Compound & Space group & System & Functional & Remark & Result & experiment \\
\hline
LiGaCl$_{3}$Br & P1 & - & DFT (r2SCAN) & - & average volume per atom 28.1 A^3/atom & - \\
CH$_{7}$F$_{5}$N$_{6}$O$_{2}$S & P$\bar{1}$ & - & mBEEF & doubtful & directionally averaged hole effective mass (harmonic mean) 6.942 m0 & - \\
Ba$_{3}$Sn$_{2}$O$_{7}$ & Cmmm & - & rigid-ion Morse (force field) & - & average volume per atom 15.0 A^3/atom & - \\
U$_{2}$Fe$_{3}$Si & P6$_{3}$/mmc & - & DFT (LDA) & - & N(E) within ~0.4 eV of E$_{F}$ 1.482 states/eV per atom & - \\
FeAu$_{7}$ & I4/mmm & - & DFT-PBEsol & - & ρ 17.99 g/cm3; average nearest-neighbor distance 2.853 Å; a-axis length 5.705 Å; lattice constant c 8.134 Å; average distance from the Fe site to its 12 nearest neighbors 2.860 Å & - \\
PtCuPO2 & Cmc21 & - & DFT (r2SCAN) & - & bulk elastic modulus 128 GPa & - \\
SrPb$_{2}$ & P2$_{1}$/m & - & DFT-PBEsol & - & heat of formation -0.39 eV/atom & - \\
Rh2O3(II)-type ferric oxide & - & - & BEEF-vdW & - & N(E) within ~0.4 eV of E$_{F}$ 1.260 states/eV per atom; DOS spin polarization near E$_{F}$ -22.34 %; largest local spin magnetic moment μ$_{spin}$ 3.463 Bohr magnetons & Fe2O3 (α, corundum, R-3c): ordered moment 5 μB (for Fe, approximate, neutron diffraction) \\
Ir7Zn & Fm-3m & - & DFT-PBEsol & - & polycrystalline longitudinal sound velocity 5.312 km/s; transverse sound velocity v$_{t}$ of the polycrystalline aggregate 2.933 km/s; Debye temperature from elastic constants 403.8 K & - \\
Sc$_{5}$GaP$_{6}$ & P4/mmm & - & DFT (r2SCAN) & - & heat of formation -1.36 eV/atom & - \\
Ti2Rh & I4/mmm & +1.5% uniaxial strain along [001] & DFT (r2SCAN) & - & average transverse strain -0.430 % & - \\
TiSe2 & R3m & - & rVV10 & - & N(E) within ~0.2 eV of E$_{F}$ 0.715 states/eV per atom; avg. Fermi velocity v$_{F}$ 1.488 10⁵ m/s & - \\
TaCr$_{8}$ & I4/mmm & - & DFT (r2SCAN) & - & a-axis length 8.656 Å; lattice constant c 2.886 Å; ρ 9.168 g/cm3; average nearest-neighbor distance 2.415 Å; d$_{min}$(Ta–first shell) 2.579 Å; distance from Ta to its farthest first-shell neighbor 2.931 Å & - \\
SrAgBi & P$\bar{6}$m2 & - & DFT-PBEsol & - & average volume per atom 30.0 A^3/atom & SrAgBi (P63/mmc): volume 29.10 Å³/atom (diffraction) \\
RhCu5 & R32 & - & PET-OMat-S (machine-learned potential) & - & G$_{H}$ 50.85 GPa; VRH Young's modulus 137.6 GPa; C$_{11}$ 235.6 GPa; C$_{12}$ 136.2 GPa; C$_{13}$ 99.15 GPa; C$_{33}$ 265.4 GPa & - \\
Fe$_{6}$N & P$\bar{3}$1m & - & hybrid DFT (HSE06) & - & calculated energy gap 0.00 eV & - \\
BaAuP & P$\bar{6}$m2 & ε_[0001] = +1.5%, uniaxial & DFT (r2SCAN) & - & average transverse strain -0.302 % & - \\
Hf$_{5}$In & Cmmm & - & DFT (r2SCAN) & - & N(E) within ~0.2 eV of E$_{F}$ 1.012 states/eV per atom & - \\
W$_{2}$MoSe$_{4}$Te$_{2}$ & P3m1 & +0.75% isotropic strain within the (0001) plane & r2SCAN+D3(BJ) & - & electron band mass 0.44 m0 & - \\
Co$_{2}$Ir$_{2}$CuRu$_{2}$ & Pm & - & SevenNet-l3i5 (machine-learned potential) & - & average volume per atom 13.1 A^3/atom & - \\
GdNiO2 & P4/mmm & - & hybrid DFT (HSE06) & - & N(E) within ~0.2 eV of E$_{F}$ 0.079 states/eV per atom; DOS spin polarization near E$_{F}$ 79.30 %; largest local spin magnetic moment μ$_{spin}$ 6.977 Bohr magnetons & - \\
AlSeCl & Pmmn & at 1.5 GPa & PET-MAD-S 1.6+D3(BJ) (machine-learned potential) & - & average volume per atom 20.5 A^3/atom & - \\
TiW$_{2}$Mo$_{4}$Al & R3m & ordered, space group R3m, 75% unlike pairs & DFT-PBEsol & - & average volume per atom 15.2 A^3/atom & - \\
Ag12AuIn3 & P4/mmm & - & SevenNet-l3i5 (machine-learned potential) & - & average volume per atom 18.9 A^3/atom & - \\